Computed values

cuprous selenide (No. 224), at 4.5 GPa by DFT-PBEsol -> lattice constant a 5.040 Å, density 5.346 g/cm³, mean distance to the nearest neighbour 2.182 Å, shortest distance from Se to its first shell of neighbours 2.182 Å, longest distance from Se to its first shell of neighbours 2.182 Å, change in volume -6.188 % [experiment: Cu2Se (berzelianite, Fm-3m) at ambient pressure: density = 6.836 g/cm³]
FeMn3O7 (R-3) by PBE+U -> lattice constant a 7.783 Å, lattice constant c 14.65 Å
NiAs-type CuSn (No. 194), at 9 GPa by DFT-PBEsol -> lattice constant a 4.008 Å, lattice constant c 4.861 Å, density 8.952 g/cm³, mean distance to the nearest neighbour 2.522 Å, shortest distance from Sn to its first shell of neighbours 2.614 Å, longest distance from Sn to its first shell of neighbours 2.614 Å [experiment: CuSn (NiAs type, P63/mmc) at ambient pressure: a = 4.198, c = 5.096 Å]
TaWRu3Co3 (P4mm), +0.75% biaxial strain in the (001) plane by DFT-r2SCAN -> lattice constant a 3.770 Å, lattice constant c 7.367 Å, density 13.40 g/cm³, mean distance to the nearest neighbour 2.593 Å, shortest distance from W to its first shell of neighbours 2.604 Å, longest distance from W to its first shell of neighbours 2.681 Å
GaInCu2O4 (No. 58) by DFT-PBE -> lattice constant a 5.548 Å, lattice constant b 11.60 Å, lattice constant c 3.186 Å, density 6.082 g/cm³, mean distance to the nearest neighbour 1.920 Å, shortest distance from Cu to its first shell of neighbours 1.858 Å
Ba10As5ClBr4 (No. 166) by DFT-PBEsol -> lattice constant a 4.723 Å, lattice constant c 115.6 Å, density 4.692 g/cm³, mean distance to the nearest neighbour 3.283 Å
Mg2YbSb2 (No. 164), +0.75% biaxial strain in the (0001) plane by DFT-PBEsol -> lattice constant a 4.659 Å, lattice constant c 7.370 Å, density 5.575 g/cm³, mean distance to the nearest neighbour 2.924 Å, shortest distance from Mg to its first shell of neighbours 2.852 Å, longest distance from Mg to its first shell of neighbours 2.915 Å [experiment: unstrained Mg2YbSb2 (P-3m1): a = 4.65, c = 7.54 Å (diffraction)]
Hg2SSe (No. 156), -1.5% biaxial strain in the (0001) plane by DFT-PBE -> lattice constant a 4.271 Å, lattice constant c 7.190 Å, density 7.489 g/cm³, mean distance to the nearest neighbour 2.615 Å, shortest distance from Se to its first shell of neighbours 2.677 Å, longest distance from Se to its first shell of neighbours 2.706 Å